Calculated properties

(001)-oriented rocksalt GeC surface (Fm$\bar{3}$m), 19.5 Å film by r2SCAN meta-GGA → electron work function 4.61 eV
(001)-oriented AgZr$_2$ surface (I4/mmm), 6.0 Å film by DFT (PBEsol) → avg. NN distance r$_{NN}$ 2.937 Å, slab thickness between the outermost nuclei 3.715 Å, min. internuclear distance 2.937 Å
Sr3Ca3Au2Hg2 (Amm2) by PBE+D3 (remark: doubtful: it includes the strain energy of another functional's geometry) → formation energy per atom -0.53 eV/atom
ordered Sn$_{0.25}$Si$_{0.75}$ (P2$_1$/m), Bi$_{Sn}$, 1 in 8 by AM05 → electronic density of states near the Fermi level (within about 0.4 eV) 0.219 states/eV per atom
W3MoSSe7 (P3m1), neutral W vacancy (site 2 of 3), 36-atom cell by DFT (PBEsol) (remark: doubtful) → total spin moment m$_s$ of the cell 0.179 μ_B, maximum atom-resolved spin moment 0.025 μ_B
CaSrNa$_5$P$_3$ (I$\bar{4}$m2) by HSE06@PBE → computed lowest direct bandgap 1.443 eV
Cu$_2$SrSb$_2$ (P4/nmm) by r2SCAN meta-GGA → lattice parameter a 4.566 Å, lattice parameter c 10.76 Å, density ρ 6.788 g/cc, avg. NN distance r$_{NN}$ 2.783 Å, min. internuclear distance 2.568 Å; vs experimental value: a = 4.516, c = 10.901 Å (CaBe2Ge2-type tetragonal, 300 K, powder XRD)
ZrLi$_2$SiO$_5$ (P4/nmm) by MACE-MPA-0 (machine-learned potential) → formation energy per atom -2.90 eV/atom
(100)-oriented Fe$_2$BaS$_4$ surface (I4/m), 7.3 Å film by RPBE (remark: doubtful) → electron work function 4.40 eV
SnCSi$_6$ (P$\bar{4}$2m) by DFT-LDA → electronic density of states near the Fermi level (within about 0.4 eV) 0.203 states/eV per atom
MoVSSe3 (#156) by DFT-LDA → electronic density of states near the Fermi level (within about 0.4 eV) 0.375 states/eV per atom, DOS spin polarization near E$_F$ -16.55 %, maximum atom-resolved spin moment 0.689 μ_B
CrF$_3$ (R$\bar{3}$c), Zn$_{Cr}$, 1 in 8 by DFT (PBEsol) → total spin moment m$_s$ of the cell 20 μ_B, maximum atom-resolved spin moment 2.699 μ_B
Al$_3$GaSc$_2$N$_6$ (C2/m) by HSE06 hybrid DFT → computed energy gap 2.97 eV
Pt$_2$S$_2$SeTe (Pm) by PBE+D3(BJ) → electronic density of states near the Fermi level (within about 0.4 eV) 0.272 states/eV per atom
low quartz (SiO$_2$) by Tersoff (force field) → cell volume per atom 13.7 Å³ per atom; vs experimental value: volume = 12.56 Å³/atom (diffraction)
Sn$_2$TiS$_4$Se$_2$ (Cm), sheet, 1 layer by DFT-LDA (remark: doubtful) → conduction band minimum below the vacuum level 5.96 eV
CdSrGeTe$_4$, (100) film, about 13 Å thick (on the ordered crystal's own axes), with Se for the outermost Te by DFT-LDA → computed energy gap 0.67 eV
ordered PdGe$_{0.5}$Si$_{0.5}$ (Pmc2$_1$) by PET-OMat-S (machine-learned potential) → formation energy per atom -0.47 eV/atom
C$_2$Si (P3m1), V$_{C}^{×}$ (site 1 of 4), under -1.2% of biaxial strain in the (0001) plane ({111} on the underlying cubic axes), 24-atom cell, Si-rich by DFT (PBEsol) → formation enthalpy 1.79 eV
(11$\bar{2}$0)-oriented Zn$_2$SrAs$_2$ surface (P$\bar{3}$m1), 4.3 Å film by optB88-vdW → VBM depth below vacuum 4.29 eV
Ga$_3$As$_2$Sb (I$\bar{4}$m2) by DFT (PBEsol) → cell volume per atom 24.8 Å³ per atom
TaNb3 (Fm-3m), (110) surface, 11.7 Å film by DFT-LDA → electron work function 4.80 eV
(0001)-oriented AuMg$_3$ surface (P6$_3$/mmc), 12.8 Å film by DFT (PBE) → avg. NN distance r$_{NN}$ 2.771 Å, slab thickness between the outermost nuclei 11.29 Å, min. internuclear distance 2.717 Å
(0001)-oriented β-Sn$_3$N$_4$ surface, 3.4 Å film by DFT (PBEsol) → VBM depth below vacuum 6.13 eV; vs experimental value: Sn3N4 (Fd-3m): ionisation energy = 5.9 eV (film)